{"compound": "Pa3Si", "space_group": "Pm-3m", "method": "DFT (r2SCAN)", "volume [Å³ per atom]": 21.9}
{"compound": "Hf4Mo4C7N", "space_group": "P63mc", "method": "DFT (r2SCAN)", "volume [Å³ per atom]": 11.1}
{"compound": "HgZn8OHSe8Cl(001) surface", "space_group": "P2_1/m", "method": "HSE06, as a correction to r²SCAN+rVV10", "ionisation energy by HSE06 at the most stable face [eV]": 7.25, "electron affinity by HSE06 [eV]": 5.25}
{"compound": "BeSi4O9", "space_group": "C2", "method": "hybrid DFT (HSE06)", "theoretical band gap [eV]": 7.65}
{"compound": "PbCaS2", "space_group": "Cmmm", "method": "hybrid DFT (HSE06)", "theoretical band gap [eV]": 2.70}
{"compound": "GeO2", "space_group": "P6_3/mmc", "method": "HSE06+D3", "net magnetic moment [μB per atom]": 0.00}
{"compound": "Pt5Li14B10C10", "space_group": "R-3m", "method": "optB88-vdW", "volume [Å³ per atom]": 9.3}
{"compound": "Al16O3", "space_group": "P3m1", "method": "r²SCAN+rVV10", "density [g/cm³]": 2.81, "energy above competing phases [meV/atom]": 106, "cohesive energy [eV/atom]": 4.38, "states at Fermi level [per eV per atom]": 0.27}
{"compound": "V4C3S2(0001) surface", "space_group": "P-3m1", "method": "DFT (r2SCAN)", "surface energy [J/m²]": 0.04}
{"compound": "Co4B6O13", "space_group": "I-43m", "observed": "volume = 9.11 Å³/atom (diffraction)", "method": "r²SCAN+U", "volume [Å³ per atom]": 9.1}
{"compound": "Mg2TeSe", "space_group": "P-6m2", "method": "hybrid DFT (HSE06)", "theoretical band gap [eV]": 1.88}
{"compound": "AlYO3", "space_group": "C2/c", "method": "DFT (r2SCAN)", "net magnetic moment [μB per atom]": 0.00}
{"compound": "hexagonal TaB2", "system": "compare: mixture", "observed": "volume = 8.90 Å³/atom (diffraction), formation enthalpy = -51.7 kcal/mol, or -0.747 eV/atom (298 K)", "method": "DFT-PBEsol", "volume in PBEsol [Å³ per atom]": 9.03, "formation energy in PBEsol [eV per atom]": -0.716}
{"compound": "orthorhombic W3Y2O12", "space_group": "Pbcn", "method": "DFT (r2SCAN)", "volume [Å³ per atom]": 21.1}
{"compound": "Ni16Sc6Si7", "space_group": "Fm-3m", "method": "DFT (r2SCAN)", "remark": "the magnetic order is undecided", "largest atomic moment [μB]": 0.04, "magnetisation [T]": 0.03, "size of the spin polarisation at Fermi level [%]": 3, "lead of parallel spins over the best other order [meV per magnetic atom]": 3}
{"compound": "L21 MnCo2Sb(110) surface", "method": "DFT (r2SCAN)", "work function [eV]": 4.36}
{"compound": "AlSiAs4Te3", "space_group": "P-3", "method": "r²SCAN+rVV10", "shear modulus [GPa]": 12, "Young's modulus [GPa]": 32}
{"compound": "Ta32BeSr7O88", "space_group": "P1", "method": "DFT (r2SCAN)", "volume [Å³ per atom]": 13.1}
{"compound": "Pd2Si", "space_group": "P-62m", "observed": "density = 9.46 g/cm³ (hexagonal, large cell)", "method": "DFT (r2SCAN)", "density [g/cm³]": 9.45, "energy above competing phases [meV/atom]": -102, "cohesive energy [eV/atom]": 4.97, "states at Fermi level [per eV per atom]": 0.19}
{"compound": "Hf2ScBaN4", "space_group": "P4/nmm", "method": "DFT (r2SCAN)", "formation energy [eV per atom]": -1.65}
{"compound": "TlCaN", "space_group": "P4/nmm", "system": "(001) surface", "method": "DFT (r2SCAN)", "surface energy [J/m²]": 0.52}
{"compound": "GaSi22O48As", "space_group": "C2", "method": "DFT (r2SCAN)", "formation energy [eV per atom]": -2.88}
{"compound": "SnBaN2", "space_group": "Cmce", "method": "hybrid DFT (HSE06)", "theoretical band gap [eV]": 1.95}
{"compound": "HfSc5Se8", "space_group": "Immm", "method": "DFT (r2SCAN)", "shear modulus [GPa]": 45, "Young's modulus [GPa]": 111}